Simulation summary

* B1 KF: DFT-PBE volume 19.9 Å3/atom; vs experiment: volume = 19.11 Å³/atom (diffraction)
* stishovite (SiO2) (P42/mnm): MACE-MPA-0+D3(BJ) (machine-learned potential) volume 8.0 Å3/atom; vs experiment: volume = 7.77 Å³/atom (300 K, diffraction)
* cubic B$_{4}$P$_{3}$N (P-43m, #215): DFT-PBEsol volume 10.0 Å3/atom
* monoclinic AlGa (Cm, #8): MACE-MPA-0 (machine-learned potential) volume 17.3 Å3/atom
* MoGaSi (P3212): PET-OMAD-S (machine-learned potential) volume 14.0 Å3/atom
* cubic PdTe$_{2}$ (Pa-3, #205): DFT (LDA) volume 23.1 Å3/atom; vs experiment: PdTe2 (P-3m1): volume = 23.90 Å³/atom (113 K, diffraction)
* trigonal HgPbSSe (P3m1, #156): PET-OMat-S (machine-learned potential) volume 33.7 Å3/atom
* triclinic Zn$_{4}$Se$_{3}$Te (P1, #1): DFT (LDA) volume 23.0 Å3/atom
* orthorhombic Sn$_{3}$SiGe$_{4}$ (Fmm2, #42): SevenNet-l3i5 (machine-learned potential) volume 27.2 Å3/atom
* monoclinic AlIn$_{3}$N$_{4}$ (Pm, #6): PET-OMAD-S (machine-learned potential) volume 14.1 Å3/atom
* cubic perovskite TiBaO$_{3}$: PET-OMat-S (machine-learned potential) volume 13.1 Å3/atom; vs experiment: volume = 12.89 Å³/atom (diffraction)
* Ni2CuIn (P-6m2): DFT (r2SCAN) volume 15.1 Å3/atom
* CdAsP (I212121): DFT (LDA) volume 22.6 Å3/atom
* HfSiC2 (R3m): DFT (r2SCAN) volume 13.1 Å3/atom
* wurtzite MgTe (P6$_{3}$mc, #186): PET-OMAD-S (machine-learned potential) volume 33.3 Å3/atom; vs experiment: volume = 33.00 Å³/atom (diffraction)
* tetragonal Fe$_{2}$GdSb$_{2}$ (I4/mmm, #139): PET-OMat-S (machine-learned potential) (remark: doubtful: it relaxed to a cell whose proportions differ from the given one's by over 8%) volume 20.9 Å3/atom
* orthorhombic BiLiI$_{4}$ (Imma, #74): DFT (r2SCAN) volume 39.2 Å3/atom
* NaBaP (P-62m): DFT-PBEsol volume 27.5 Å3/atom; vs experiment: volume = 28.37 Å³/atom (diffraction)
* orthorhombic WTaO$_{4}$ (Cmmm, #65): DFT-PBE volume 11.6 Å3/atom
* Ag2CuSn (Pmn21): DFT-PBEsol volume 16.8 Å3/atom
* ramsdellite MnO2 (Pnma): PET-OMat-S (machine-learned potential) (remark: not the ground state) volume 10.6 Å3/atom; vs experiment: volume = 9.96 Å³/atom (diffraction)
* YTiGe (P4/nmm): MACE-MPA-0 (machine-learned potential) volume 20.9 Å3/atom; vs experiment: volume = 20.85 Å³/atom (diffraction)
* orthorhombic TiHfO$_{4}$ (Pmn2$_{1}$, #31): DFT-PBEsol volume 18.6 Å3/atom
* orthorhombic Ba$_{2}$SiGe$_{3}$ (Imm2, #44): PET-MAD-S 1.6 (machine-learned potential) volume 27.4 Å3/atom